Q: What does r²SCAN give for Au2Si3Bi [P63/mmc, No. 194]?
A: The net magnetization is 0.00 μB/atom.

Q: What does r²SCAN give for Al3C [P21/c, No. 14]?
A: The atomic volume is 13.8 A^3/atom.

Task: estimate the r2SCAN+rVV10 result for GaGe [C2/m, No. 12] (no spin).
Answer: density 5.57 g/cm3, atomization energy per atom 3.47 eV atom⁻¹ and N(E_F) 0.187 per eV per atom

Q: What does r²SCAN give for MnOs2O6(111) surface [C2/m, No. 12]?
A: The E_vac − E_F is 5.50 eV.

Q: What does r²SCAN give for manganese(III) fluoride [Pm-3m, No. 221]?
A: The atomic volume is 14.0 A^3/atom.
When MnF3 (C2/c) is measured, the volume is 12.55 Å³/atom (diffraction).

Q: What does r2SCAN+U+rVV10 give for Cu4PtO5 [P42/m, No. 84]?
A: The maximum local magnetic moment is 0.63 μ_B, the magnetisation μ_0M is 0.00 T and the energy advantage of parallel spin alignment over the best alternative arrangement is -31.9 meV per magnetic atom.

Task: estimate the r²SCAN result for Ta3BC2 [I41/amd].
Answer: density 14.25 g/cm3, E_compound − E_competing phases 3 meV/atom, atomization energy per atom 8.30 eV atom⁻¹ and N(E_F) 0.20 per eV per atom

Task: estimate the r²SCAN result for ZrCo3Rh4 [I4/mmm, No. 139].
Answer: enthalpy of formation -0.24 eV atom⁻¹

Q: What does r2SCAN+U give for CuFeTeO5F [Pna21]?
A: The modulus of elasticity in shear is 60 GPa and the Young's modulus is 162 GPa.

Task: estimate the r2SCAN+rVV10 with independent particles and HSE06's gap result for magnesium tetraborate [P6122, No. 178] (gap: HSE06, wavelength: 150, thickness: 500).
Answer: spread in the absorption edge across light polarizations 0.05 eV, abs. coeff. (150 nm) 0.00 per μm, theoretical maximum solar cell efficiency for a film 500 nm thick 0.0 %, independent-particle electronic dielectric constant 2.77 and constringence 115.4

Q: What does r2SCAN+rVV10 give for Zn11Sn3Ge4Sb2Te10 [P3m1, No. 156]?
A: The enthalpy of formation is -0.34 eV atom⁻¹.

Q: What does r²SCAN give for Ba2SnO3 [P21/c, No. 14]?
A: The atomic volume is 22.1 A^3/atom.

Task: estimate the r²SCAN result for Ag2HfIrO5 [P1, No. 1] (remark: the magnetic order is undecided).
Answer: maximum local magnetic moment 0.67 μ_B, magnetisation μ_0M 0.04 T and absolute value of the spin polarization at E_F 10 %

Task: estimate the r2SCAN+rVV10 result for YBiIrO5 [C2/m, No. 12].
Answer: enthalpy of formation -1.97 eV atom⁻¹

Task: estimate the r2SCAN+rVV10 result for PmP2O6Br [I4/mmm].
Answer: enthalpy of formation -2.46 eV atom⁻¹

Q: What does r²SCAN give for LiMnMoO4F [P-1]?
A: The atomic volume is 13.3 A^3/atom.

Task: estimate the LDA against the same mixture result for PrCo2As2 [I4/mmm] (compare: mixture).
Answer: ΔE_LDA vs. competing-phase mixture -66 meV/atom

Task: estimate the G0W0@HSE06 result for Mn2TaMoO6 [R3, No. 146] (start: HSE06).
Answer: bandgap from single-shot GW on top of HSE06 3.49 eV, smallest same-spin direct gap from G0W0 on top of HSE06 3.95 eV, splitting between majority- and minority-spin conduction band edges in HSE06-based G0W0 0.42 eV and energy separation between spin-up and spin-down valence band maxima from one-shot GW on HSE06 1.07 eV

Q: What does r²SCAN give for Cu3O2(BO3) [P21/c, No. 14]?
A: The enthalpy of formation is -1.22 eV atom⁻¹.

Task: estimate the r2SCAN+rVV10 result for Zr2Se5 [Pmmn].
Answer: density 5.37 g/cm3 and atomization energy per atom 4.94 eV atom⁻¹

Q: What does r²SCAN give for the (11-20) surface of Mn5Ge3C [P63/mcm]?
A: The E_vac − E_F is 4.59 eV.

Q: What does r2SCAN+rVV10 give for GaC3N5 [Pm, No. 6]?
A: The net magnetization is 0.00 μB/atom.

Task: estimate the r²SCAN result for Ni3Ge2 [R-3m, No. 166].
Answer: net magnetization 0.00 μB/atom

Q: What does r²SCAN give for U2OsGa3 [P63/mmc, No. 194]?
A: The enthalpy of formation is -0.39 eV atom⁻¹.